1. CeN (Fm-3m): PBEsol volume 15.5 Å^3/atom [expt.: volume 15.73 Å³/atom (diffraction)]
2. Ca₃MgZn₂N₂Bi₂ (Pm): PET-OMat-S (machine-learned potential) (remark: doubtful: it relaxed to a cell whose proportions differ from the given one's by over 8%) lowest q = 0 optical phonon frequency ν_opt (minus sign if imaginary) 33.97 cm^-1